DFT results

Task: estimate the PET-OMat-S (machine-learned potential) result for Nb1 O8 Ti2 V1 (space group Pmmm, No. 47) (-1.5% biaxial strain in the (001) plane).
Answer: energy relative to the unstrained cell 8.687 meV/atom and mean in-plane stress, positive in tension -8.599 GPa

Q: What does GGA-PBEsol give for Te8 Ti1 W1 (space group P422, No. 89)?
A: The lattice constant a is 6.447 Å, the lattice constant c is 6.738 Å, the density is 7.427 g/cm³ and the mean distance to the nearest neighbour is 2.816 Å.

Q: What does GGA-PBEsol give for cubic SrZrO3 (space group Pm-3m, No. 221)?
A: The shear modulus (Hill average) is 95.71 GPa, the Young's modulus (Hill average) is 240.6 GPa, the elastic constant C11 is 343.4 GPa, the elastic constant C12 is 75.44 GPa and the elastic constant C44 is 76.22 GPa.
Experiment gives SrZrO3 (perovskite, Pnma) a Young's modulus of 170 GPa.

Q: What does rev-vdW-DF2 give for Ga1 Ge2 S5 Sb1 (space group P3m1, No. 156)?
A: The volume is 20.7 Å³ per atom.

Q: What does r²SCAN give for rock-salt RbF (space group Fm-3m, No. 225)?
A: The static dielectric constant is 6.1.
In the lab, it shows a static permittivity of 6.2 (rock-salt).

Q: What does PW91 give for Ta2VC2Si (space group I4mm) (remark: doubtful: it includes the strain energy of another functional's geometry)?
A: The formation energy is -0.33 eV per atom.

Q: What does MACE-MPA-0 (machine-learned potential) give for N1 W1 (space group P6_3/mmc, No. 194) (remark: without LO-TO splitting)?
A: The highest zone-center phonon frequency is 597 cm⁻¹.

Q: What does PBE0 give for Lu1 O3 Y1 (space group I4/mcm, No. 140) (on the lattice of LaLuO3)?
A: The computed band gap is 4.62 eV.

Task: estimate the WC result for B31 NiSi (+4.5% shear strain between [010] and [100]).
Answer: density of states within about 0.2 eV of the Fermi level 0.256 states/eV per atom

Task: estimate the GGA-PBEsol result for Co1 Rh1 (space group P3m1, No. 156).
Answer: lattice constant a 2.604 Å, lattice constant c 8.274 Å, density 11.07 g/cm³ and mean distance to the nearest neighbour 2.486 Å

Task: estimate the GGA-PBE result for Al1 Ga2 Sc1 Se6 (space group R3, No. 146).
Answer: hole mass (harmonic mean over directions) 1.019 m_e

Q: What does GGA-PBE give for F3 Lu1 (space group Pm-3m, No. 221)?
A: The lowest optical phonon at the zone centre (negative if imaginary) is 110.4 cm⁻¹, the mean electronic relative permittivity is 1.959, the long-wavelength refractive index (mean over directions) is 1.400 and the birefringence (extraordinary less ordinary index) is 0.000.
Measurements on F3 Lu1 (Pnma) find an electronic permittivity of 2.367 (along b, 295 K, polarized infrared reflectance) and a refractive index of 1.525 (at 589 nm).

Q: What does LDA give for Ag1 Al3 (space group C2/m, No. 12) (+0.8% biaxial strain in the (001) plane) (remark: doubtful: the k-mesh, or the interpolation on it, may be too coarse)?
A: The density of states within about 0.2 eV of the Fermi level is 0.315 states/eV per atom.

Q: What does SevenNet-l3i5 (machine-learned potential) give for β-Ge3N4 (space group P6_3/m, No. 176)?
A: The volume is 12.7 Å³ per atom.

Q: What does LDA give for α-GeTe (at 4.5 GPa)?
A: The volume is 24.1 Å³ per atom.
As measured, GeTe (Fm-3m) at ambient pressure has a volume of 27.16 Å³/atom (diffraction).

Q: What does LDA give for 2H-PbI2 (-1.2% biaxial strain in the (0001) plane)?
A: The mean electron effective mass is 0.27 electron masses.